{"formula": "VPtSe₄", "sg": "P-3m1", "xc": "PBE+D3(BJ)", "density of states within about 0.2 eV of the Fermi level [states/eV per atom]": 0.436, "spin polarisation near the Fermi level [%]": 77.14, "largest spin moment on one atom [μB]": 1.404}
{"formula": "WNb", "sg": "Pm-3m", "xc": "DFT (LDA)", "density of states within about 0.2 eV of the Fermi level [states/eV per atom]": 0.530, "mean Fermi velocity [10⁵ m/s]": 8.987, "Drude plasma energy (mean over directions) [eV]": 8.601, "resistivity times mean free path, ρλ (mean over directions) [10⁻¹⁶ Ω m²]": 6.444}
{"formula": "NbMoN₂", "sg": "P-3m1", "case": "-3% strain along the [0001] axis, no transverse cell relaxation", "xc": "DFT-PBE", "density of states within about 0.2 eV of the Fermi level [states/eV per atom]": 0.389, "uniaxial stress, positive in tension [GPa]": -25.17}
{"formula": "InAuPdBi", "sg": "F-43m", "xc": "DFT-r2SCAN", "density of states within about 0.2 eV of the Fermi level [states/eV per atom]": 0.826, "mean Fermi velocity [10⁵ m/s]": 5.257}
{"formula": "PdAuSn₂", "sg": "P-3m1", "xc": "WC", "density of states within about 0.2 eV of the Fermi level [states/eV per atom]": 0.386, "mean Fermi velocity [10⁵ m/s]": 8.840}
{"formula": "SnHgSeTe", "sg": "R3m", "xc": "DFT (LDA)", "density of states within about 0.2 eV of the Fermi level [states/eV per atom]": 0.334, "mean Fermi velocity [10⁵ m/s]": 7.413}
{"formula": "Ni3Al", "sg": "P-6m2", "xc": "DFT-PBEsol", "density of states within about 0.2 eV of the Fermi level [states/eV per atom]": 1.259, "mean Fermi velocity [10⁵ m/s]": 2.217, "spin polarisation near the Fermi level [%]": -26.59, "largest spin moment on one atom [μB]": 0.262, "Drude plasma energy (mean over directions) [eV]": 4.767, "Drude plasma energy (in the basal plane) [eV]": 4.974, "measured": "Ni3Al (cubic Cu3Au type (L1_2), Pm-3m): ordered moment 0.075 μB (for Ni, magnetisation)"}
{"formula": "PtIrGeSi", "sg": "P4mm", "case": "on the lattice of PtNiGeSi", "xc": "DFT-PBEsol", "density of states within about 0.2 eV of the Fermi level [states/eV per atom]": 0.366, "mean Fermi velocity [10⁵ m/s]": 5.466}